Calculated properties

Task: estimate the GGA-PBEsol result for TiSiC₂ (space group P3m1) (remark: doubtful).
Answer: relative permittivity ε_r (electronic contribution, averaged over directions) 15.33 and static refractive index n(0) averaged over directions 3.915

Q: What does GGA-PBEsol give for MoSiC₂ (space group P3m1) (+1.5% uniaxial strain along [0001]) (remark: without LO-TO splitting)?
A: The top zone-centre optical mode is 778 1/cm.

Task: estimate the GFN1-xTB (tight binding) result for MoWS₂Se₂ (space group Cm) (+2.4% uniaxial strain along [001]).
Answer: effective mass of electrons 1.01 m_e

Q: What does GGA-PBEsol give for SnNi₄Lu (space group F-43m) (+1% biaxial strain in the (001) plane)?
A: The electronic density of states near the Fermi level (within about 0.2 eV) is 0.849 states/eV per atom, the E_strained − E_unstrained is 1.548 meV/atom and the mean biaxial stress (tension positive) is 1.882 GPa.

Q: What does PET-OMat-S (machine-learned potential) give for NiAg₂GeTe₄ (space group I-42m) (remark: without LO-TO splitting)?
A: The top zone-centre optical mode is 226 1/cm.

Q: What does SCAN give for Cu2ZnSnS4 (space group I-42m) (+1.6% biaxial strain in the (001) plane) (remark: doubtful: so small a gap may close between the k-points)?
A: The calculated band gap E_g is 0.1 eV.

Q: What does SevenNet-0 (machine-learned potential) give for CoY₂BaO₅ (space group Immm)?
A: The mean atomic volume is 14 Å³/atom.
Measurements on CoY2BaO5 (Pnma) find a volume of 13.78 Å³/atom (diffraction).

Task: estimate the r2SCAN+D3(BJ) result for WAsI (space group Pm) (-3% biaxial strain in the (001) plane).
Answer: lattice parameter a 6.054 Å, b-axis length 3.326 Å, unit cell dimension c 13.38 Å, theoretical density 9.505 g/cc, average nearest-neighbor distance ⟨d_NN⟩ 2.629 Å and minimum first-shell distance around I 2.713 Å